Calculated properties

We ran HISS on the (110) surface of Cs2RuCl6 (Fm-3m) (14.3 Å film) and found that its magnetic moment is 0.2 μB per atom.
We ran r²SCAN on Zn13Al2 (No. 166) and found that its density of states within about 0.4 eV of the Fermi level is 0.281 states/eV per atom.
When the (110) face of Lu2Ge2O7 (No. 12) (t_film = 5.4 Å) is calculated with GGA-PBEsol, the surface energy is 1.1 J/m².
When Sr2HfCoO6 (I4/mmm) is calculated with GGA-PBEsol, the lattice constant a is 5.512 Å and the lattice constant c is 7.793 Å.
When Sr3PdCu (P21/m) is calculated with GGA-PBEsol, the bulk modulus is 25 GPa.
When Fe3Ni5 (No. 65) is calculated with PET-OMat-S (machine-learned potential), the shear modulus (Hill average) is 87.25 GPa, the Young's modulus (Hill average) is 222.2 GPa, the highest zone-centre vibration of the computed cell is 284.2 cm⁻¹, the Poisson's ratio (Hill average) is 0.274, the longitudinal speed of sound in a polycrystal is 5.699 km/s and the transverse speed of sound in a polycrystal is 3.182 km/s.
We ran DFT-LDA on BaAgSbSe3 (No. 11) and found that its calculated widest gap near the Fermi level is 0.499 eV and its calculated gap between filled and empty levels is 0.499 eV.
When a neutral Pt-on-Cu antisite in Ca2Pt3Cu (R-3m) (24-atom cell) is calculated with r²SCAN, the density of states within about 0.4 eV of the Fermi level is 0.506 states/eV per atom.
We ran HISS on the (110) surface of Tl2Cu2SnSe4 (Fmm2) (4.0 Å film) and found that its electron affinity is 4.1 eV.
When a neutral V_{Cd} center (site 3 of 5) in Cd5ZnS2Se4 (No. 8) (36-site supercell, all Δμ = 0 relative to the elemental phases) is calculated with HSE (remark: doubtful: it includes the strain energy of another functional's geometry), the formation energy is 4.7 eV.
When TiMo2W3PtAl (No. 1) is calculated with r2SCAN+SOC, the volume is 15 Å³ per atom.
We ran GGA-PBEsol on Ca substituting for Np in NpSi2 (C2/c) (1 in 8) and found that its density of states within about 0.4 eV of the Fermi level is 1.693 states/eV per atom, its spin polarisation near the Fermi level is 9.01 %, its net spin moment of the cell is 3.884 μB and its largest spin moment on one atom is 3.367 μB.
We ran HSE03 on CaPdAs2 (No. 63) and found that its calculated band gap is 0.0 eV.
We ran HSE on the (001) face of MoNiB2 (No. 62) (t_film = 13.4 Å) and found that its density of states within about 0.2 eV of the Fermi level is 0.193 states/eV per atom.
When BaCu2Ga5 (No. 71) is calculated with GGA-PBEsol (remark: without LO-TO splitting), the highest zone-center phonon is 267 cm⁻¹.
We ran r2SCAN+rVV10 on a Co_{Hg} center in stannite Cu2HgSnTe4 (1 of 4 replaced) (remark: doubtful: the moment doesn't fit the electron count, so bands are partly filled on this k-mesh) and found that its calculated gap between filled and empty levels is 0.000 eV.
When Pt2Al (No. 62) is calculated with r²SCAN, the formation energy is -0.9 eV per atom. Measurements on Pt2Al (Pmma) find a formation enthalpy of -264 kJ/mol (quoted from the de Boer 1988 and Pretorius 1991 compilations).
We ran HSE on the (001) face of TiV3 (No. 129) (t_film = 12.5 Å) and found that its density of states within about 0.2 eV of the Fermi level is 1.162 states/eV per atom.
We ran SevenNet-l3i5 (machine-learned potential) on a neutral K vacancy (site 2 of 2) in K2NaInBr4 (P2/m) (32-atom cell, from the pure elements) and found that its formation energy is 2.3 eV.
When a neutral V_{Hf} center in Hf2Co3Si4 (No. 14) (36-site supercell, all Δμ = 0 relative to the elemental phases) is calculated with GGA-PBEsol, the formation energy is 3.9 eV.
When YGa2ScN4 (No. 25) is calculated with HSE, the calculated band gap is 2.5 eV.
When an In_{Ga} center in Mg2Pt3Ga2 (No. 166) (1 of 14 replaced) is calculated with r²SCAN, the substitution energy is 0.5 eV.
When Au substituting for Ag in MgLaAg2 (P63/mmc) (1 in 16) is calculated with WC (remark: doubtful: it includes the strain energy of another functional's geometry), the substitution energy is -1.0 eV.
We ran HSE on the (11-20) face of BaV2F6 (No. 162) (t_film = 11.0 Å) (remark: not the ground state) and found that its calculated band gap is 2.7 eV.